Calculated properties

Within AM05, hexagonal Ni3CuIn2 [P-6m2, no. 187] is found to have a volume of 13.7 Å^3/atom.
orthorhombic Fe6Co5Ni [Pmmm, no. 47] (+3% [010]/[100] shear strain) was studied in MEAM (force field), where its ΔE vs. the undeformed cell equals 5.050 meV per atom and its stress in shear equals 4.634 GPa.
α-mercury(I) molybdate [C2/c, no. 15] (+1.6% strain applied along the [001] axis) was studied in r²SCAN+rVV10, where its conduction-band effective mass equals 0.58 m_e.
hexagonal AlBN2 [P-6m2, no. 187] was studied in DFT-LDA, where its formation energy from the elements equals -0.74 eV/atom.
Within DFT-LDA, hexagonal zirconium mononitride [P63/mmc, no. 194] is found to have an electronic DOS in a window of about ±0.2 eV centered on the Fermi energy of 0.273 states/eV per atom.
In4SbAs3 [P3m1] (+1.6% biaxial strain in the (0001) plane, other dimensions held) was studied in GFN1-xTB (tight binding), where its ΔE vs. the undeformed cell equals 5.114 meV per atom and its average of the two in-plane principal stresses (tension taken as positive) equals 1.659 GPa.
B3AlP4 [P-4m2] was studied in DFT (PBEsol), where its Debye temperature derived from elastic moduli equals 843.0 K.
tetragonal Ga2AlSbAs2 [I-4m2, no. 119] was studied in HSE06@PBE, where its calculated lowest direct bandgap equals 1.003 eV.
Within DFT (PBEsol), orthorhombic tridymite (silicon dioxide) [C2221, no. 20] ((001) in-plane biaxial strain of +1.2%) is found to have a calculated energy gap of 5.52 eV. As measured, unstrained SiO2 (amorphous) has a band gap of 9.1 eV.
Within DFT (r2SCAN), Rb2InCuCl6 [Fm-3m] (-1.2% biaxial strain in the (001) plane) is found to have a volume of 25.6 Å^3/atom.
GeSc2SeTe3 [Imm2] was studied in DFT (PBEsol) (remark: doubtful: the gap is so narrow that the bands may be crossed or inverted), where its calculated energy gap equals 0.10 eV.
Within PBE+D3(BJ), trigonal Hf2VSe3Te3 [P3m1, no. 156] is found to have a formation energy from the elements of -0.85 eV/atom.
tetragonal Pb2SnTiO6 [P4mm, no. 99] (-2% strain applied along the [100] axis) was studied in GLLB-SC, where its calculated lowest direct bandgap equals 3.778 eV.
Within PET-MAD-S 1.6 (machine-learned potential), monoclinic ordered AlP0.2As0.4Sb0.4 [Cm, no. 8] (+2.4% strain applied along the [001] axis) is found to have a ΔE vs. the undeformed cell of 4.930 meV per atom and a tension-positive uniaxial stress of 2.669 GPa.
orthorhombic YSc3AlInN6 [Pmm2, no. 25] (-0.8% strain applied along the [100] axis) was studied in DFT (PBEsol), where its hole conductivity effective mass (directional harmonic mean) equals 0.589 m_e, its ΔE vs. the undeformed cell equals 0.915 meV per atom and its tension-positive uniaxial stress equals -2.989 GPa.
tetragonal LaNiCoGe2 [I-4m2, no. 119] was studied in PET-OMat-S (machine-learned potential), where its formation energy from the elements equals -0.62 eV/atom.
B2 cobalt monosilicide was studied in SCAN, where its magnetic moment equals 0.46 μB per atom.
monoclinic PtPdTe2S2 [Pm, no. 6] ((001) in-plane biaxial strain of +0.8%) was studied in r²SCAN+D3(BJ), where its volume equals 20.7 Å^3/atom.
Within mBJ, tetragonal lead titanium oxide [P4mm, no. 99] ((110) in-plane biaxial strain of -1%) is found to have a calculated lowest direct bandgap of 3.618 eV.
trigonal In6As5N [P31m, no. 157] ((0001) in-plane biaxial strain of -2.4%) was studied in PET-OMat-S+D3(BJ) (machine-learned potential), where its ΔE vs. the undeformed cell equals 11.95 meV per atom and its average of the two in-plane principal stresses (tension taken as positive) equals -3.180 GPa.
Within PBE+D3(BJ), rhombohedral LiICl2 [R-3m, no. 166] (under 3 GPa) is found to have a volume of 25.7 Å^3/atom.
Within PBEsol+D3, trigonal RbLiSO [P3m1, no. 156] is found to have a volume of 21.6 Å^3/atom.
trigonal trimagnesium diantimonide [P-3m1, no. 164] was studied in DFT (r2SCAN), where its calculated energy gap equals 0.61 eV. In the lab, it shows a band gap of 0.82 eV (0 K).
Within DFT (PBE), trigonal GaAl2BN4 [P3m1, no. 156] is found to have an incompressibility of 207 GPa.
Within DFT (PBEsol), orthorhombic TaWAs2 [Pmm2, no. 25] (-1% strain applied along the [001] axis) is found to have a volume of 16.4 Å^3/atom.
Within PBE+D3(BJ), monoclinic Zn3Bi2S2Cl8 [C2/m, no. 12] ((001) in-plane biaxial strain of -0.5%) is found to have a ΔE vs. the undeformed cell of 0.469 meV per atom and an average of the two in-plane principal stresses (tension taken as positive) of -0.353 GPa.
Within PBE+D3(BJ), cubic dirubidium selenide is found to have a volume of 42.9 Å^3/atom. Experiment gives it a volume of 42.97 Å³/atom (diffraction).
Within GW (G0W0@PBE), rhombohedral CdTiN2 [R-3m, no. 166] ((0001) in-plane biaxial strain of +1.6%) is found to have a calculated lowest direct bandgap of 1.993 eV.
Within GFN1-xTB (tight binding), cubic B4SbAs3 [P-43m, no. 215] is found to have a volume of 13.8 Å^3/atom.
Within MACE-MPA-0 (machine-learned potential), cubic ordered Ge0.125Si0.875 [P-43m, no. 215] (uniaxial ε_[111] = +2%, ε_⊥ = 0) is found to have a ΔE vs. the undeformed cell of 4.085 meV per atom and a tension-positive uniaxial stress of 3.135 GPa.
hexagonal NbPBr [P-6m2, no. 187] was studied in DFT-LDA, where its formation energy from the elements equals -0.60 eV/atom.
Within rSCAN, a free-standing 2D crystal of GeCrTe3 is found to have an IP of 5.13 eV.